Simulation summary

r²SCAN predicts that a Be8Sn7SiAs12P4(230) slab [P1, no. 1] (remark: may be polar) has a surface energy per unit area of 0.94 J/m2.
r²SCAN gives Ra2Ru3O8 [C2/m, no. 12] a formation energy per atom of -1.72 eV per atom.
r²SCAN gives La8Hf15FeIr16 [P-4m2, no. 115] a highest magnetic moment on any atom of 3.19 μB, a net magnetization of 0.00 T, an absolute DOS spin polarization at EF of 0.00 % and an energy change from FM to the most stable non-FM ordering of -8 meV per magnetic atom.
a hydrogen-like model (on r²SCAN+rVV10's band mass) predicts that potassium in an interstitial position (K_i) in Hg2CdTe2Se [Cmc2_1, no. 36] (remark: a hydrogen-like estimate) has a defect donor level below the conduction band edge of 0.00 eV and an energy separation between the deepest defect level and the nearest band edge of 0.00 eV.
RPBE predicts that a SmAuGe(10-12) slab [P6_3mc, no. 186] has a DFT (RPBE) adsorption energy for H* of -0.50 eV.
r²SCAN gives CaGe3 [I4/mmm, no. 139] a bulk elastic modulus of 55 GPa.
r²SCAN gives Y3CoAl3 [Imm2, no. 44] a magnetization M of 0.10 μB/atom.
r²SCAN gives Sn3Se4 [R-3m, no. 166] a shear modulus of 11 GPa and a Young's modulus E of 29 GPa.
r²SCAN gives an YNiZn(20-21) slab [P-62m, no. 189] (no spin) a surface energy per unit area of 1.33 J/m2.
r²SCAN predicts that Bi15ScNb16O64 [P1, no. 1] has a density of 7.25 g/cm3, an E_compound − E_competing phases of 16 meV per atom and an E_coh per atom of 5.72 eV per atom.
PBEsol gives alpha-NbPd3 a volume of 15.0 A^3/atom. When NbPd3 (I4/mmm) is measured, the volume is 14.90 Å³/atom (diffraction).
r²SCAN+rVV10 predicts that Ca2YW2O8(AsO4) [I4_1/a, no. 88] has a density of 6.02 g/cm3, an E_compound − E_competing phases of -7 meV per atom and an E_coh per atom of 6.33 eV per atom. When Ca2YW2O8(AsO4) (I41/a) is measured, the density is 5.95 g/cm³ (paraniite-(Y), single crystal, calculated from X-ray cell).
r²SCAN predicts that interstitial B in Pt5Ge [C2/m] has a binding energy (BE) of one additional B atom of 0.31 eV, a ΔV on adding one B atom of 9.8 Å3 and a total magnetic moment of the cell with one extra B atom relative to the pristine cell of 0.00 μB.
r²SCAN predicts that a neutral Sn vacancy in BaAuSn3 [I4mm] has a vacancy-induced change in total magnetic moment of 0.00 μB.
r²SCAN gives an AgCuZnGeTe4(110) slab [I-4, no. 82] (remark: may be polar) a surface energy per unit area of 0.39 J/m2.
HSE06 gives Ag2HgSiSeS3 [Cm, no. 8] a volume of 23.4 A^3/atom.